Simulation summary

Measurements on unstrained BiFeO3 (R3c) find a volume of 12.36 Å³/atom (296 K, diffraction). We ran r2SCAN+rVV10 on rhombohedral BiFeO3 ((10-10) biaxial strain, ε = -1%) and found that its cell volume per atom is 12.1 Å^3/atom.